Calculated properties

N4WZn3 (Pmn2_1, orthorhombic) by PBEsol => computed band gap 2.54 eV; vs measured: band gap = 4.0 eV (powder, diffuse reflectance)